Computed values

At the r2SCAN level, Ru₂IrO₆ [P3̄m1, #164] (biaxial ε∥ = +0.8%, (0001) plane) shows a length of lattice vector a of 3.473 Å, a c-axis lattice parameter of 8.201 Å, a ρ_calc of 9.505 g/cm3, a nearest-neighbor distance averaged over all atoms of 2.063 Å, a minimum distance from Ru to its nearest neighbors of 2.060 Å and a maximum distance from Ru to its first-shell neighbors of 2.120 Å.
According to PBEsol, Ni₈N [Fm3̄m, #225] has a length of lattice vector a of 7.119 Å, a ρ_calc of 8.902 g/cm3, a nearest-neighbor distance averaged over all atoms of 1.984 Å, a minimum distance from N to its nearest neighbors of 1.832 Å and a maximum distance from N to its first-shell neighbors of 1.832 Å. Measurements on Ni8N (Fm-3m) find a = 7.25 Å (film, electron diffraction).
According to r2SCAN, Hf₂Nb₃MoN₆ [Amm2, #38] (biaxial ε∥ = -1%, (001) plane) has a length of lattice vector a of 5.519 Å, a cell parameter along the b axis of 2.973 Å, a c-axis lattice parameter of 15.65 Å, a ρ_calc of 10.55 g/cm3, a nearest-neighbor distance averaged over all atoms of 2.187 Å and a minimum distance from Hf to its nearest neighbors of 2.219 Å.
At the r2SCAN level, ordered HfVSi₀.₅Ge₀.₅ [Cmcm, #63] shows a length of lattice vector a of 5.206 Å, a cell parameter along the b axis of 14.27 Å, a c-axis lattice parameter of 5.206 Å, a ρ_calc of 9.609 g/cm3 and a nearest-neighbor distance averaged over all atoms of 2.620 Å.
At the r2SCAN level, YCoNi3Sn6 [Cm] (-3% biaxial strain in the (001) plane) shows a length of lattice vector a of 9.072 Å, a cell parameter along the b axis of 9.189 Å, a c-axis lattice parameter of 6.772 Å, a ρ_calc of 8.235 g/cm3, a nearest-neighbor distance averaged over all atoms of 2.534 Å and a minimum distance from Y to its nearest neighbors of 3.137 Å.
According to PBEsol, D1a WNi₄ has a length of lattice vector a of 5.667 Å, a c-axis lattice parameter of 3.510 Å, a ρ_calc of 12.33 g/cm3 and a nearest-neighbor distance averaged over all atoms of 2.504 Å. In the lab, it shows a = 5.73, c = 3.553 Å (tetragonal b.c., ordered, X-ray diffraction).
According to r2SCAN, Bi4Ti3O12 [I4/mmm] (at 2.5 GPa) has a length of lattice vector a of 3.804 Å, a c-axis lattice parameter of 32.44 Å, a ρ_calc of 8.290 g/cm3, a nearest-neighbor distance averaged over all atoms of 2.031 Å, a minimum distance from Bi to its nearest neighbors of 2.283 Å and a maximum distance from Bi to its first-shell neighbors of 2.886 Å. Measurements on Bi4Ti3O12 (Aurivillius, I4/mmm) at ambient pressure find a = 3.866 Å. Measurements on Bi4Ti3O12 (tetragonal, I4/mmm) at ambient pressure find a density of 7.96 g/cm³.
According to rev-vdW-DF2, NS [P2₁/c, #14] has a length of lattice vector a of 4.360 Å, a cell parameter along the b axis of 3.719 Å, a c-axis lattice parameter of 8.222 Å, a ρ_calc of 2.385 g/cm3, a nearest-neighbor distance averaged over all atoms of 1.655 Å and a conventional unit cell angle β of 105.8 deg. Measurements on it find a = 4.153, b = 4.439, c = 7.637 Å (295 K, on the paper's own axes) and a density of 2.22 g/cm³.
At the r2SCAN level, ordered Sn₀.₂Ge₀.₈Se₀.₆Te₀.₄ [I4mm, #107] shows a length of lattice vector a of 4.150 Å, a c-axis lattice parameter of 30.08 Å, a ρ_calc of 5.779 g/cm3 and a nearest-neighbor distance averaged over all atoms of 2.681 Å.
According to PBEsol, Fe₃In₄ [C2/m, #12] (pressurized to 8 GPa) has a length of lattice vector a of 11.31 Å, a cell parameter along the b axis of 4.168 Å, a c-axis lattice parameter of 5.365 Å, a ρ_calc of 8.945 g/cm3, a nearest-neighbor distance averaged over all atoms of 2.487 Å and a minimum distance from In to its nearest neighbors of 2.541 Å.
According to PBEsol, CoNi₅O₈ [F4̄3m, #216] (biaxial ε∥ = +1%, (111) plane) (remark: doubtful) has a length of lattice vector a of 8.064 Å, a ρ_calc of 6.086 g/cm3, a nearest-neighbor distance averaged over all atoms of 1.891 Å, a minimum distance from Ni to its nearest neighbors of 1.876 Å, a maximum distance from Ni to its first-shell neighbors of 1.954 Å and a strain along the (111) plane normal of -1.055 %.
At the HSE06+D3 level, HfSn₄Se₁₀ [P3̄m1, #164] (-1.5% [11̄00] uniaxial strain) shows a length of lattice vector a of 3.758 Å, a c-axis lattice parameter of 31.88 Å, a ρ_calc of 6.088 g/cm3, a nearest-neighbor distance averaged over all atoms of 2.672 Å, a minimum distance from Hf to its nearest neighbors of 2.659 Å and a maximum distance from Hf to its first-shell neighbors of 2.674 Å.
According to r2SCAN, Cr6PdGa [Pm-3] has a length of lattice vector a of 4.581 Å and a ⟨d⟩ from the Cr site to its 14 NNs of 2.663 Å.
At the r2SCAN level, Ti2Co3Al [Cmmm] shows a length of lattice vector a of 4.147 Å, a cell parameter along the b axis of 12.44 Å, a c-axis lattice parameter of 2.950 Å, a ρ_calc of 6.534 g/cm3 and a nearest-neighbor distance averaged over all atoms of 2.526 Å.
According to PBEsol, BaCdAsF [P4/nmm, #129] (-0.75% [001] uniaxial strain) has a length of lattice vector a of 4.396 Å, a c-axis lattice parameter of 9.381 Å, a ρ_calc of 6.297 g/cm3, a nearest-neighbor distance averaged over all atoms of 2.704 Å, a minimum distance from Ba to its nearest neighbors of 2.638 Å and a maximum distance from Ba to its first-shell neighbors of 2.638 Å. When unstrained BaCdAsF (P4/nmm) is measured, a = 4.401 Å (powder).
At the r2SCAN level, Sc₅P₄S [I4/mmm, #139] (pressurized to 9 GPa) shows a length of lattice vector a of 3.653 Å, a c-axis lattice parameter of 25.82 Å, a ρ_calc of 3.671 g/cm3, a nearest-neighbor distance averaged over all atoms of 2.561 Å, a minimum distance from Sc to its nearest neighbors of 2.550 Å and a maximum distance from Sc to its first-shell neighbors of 2.617 Å.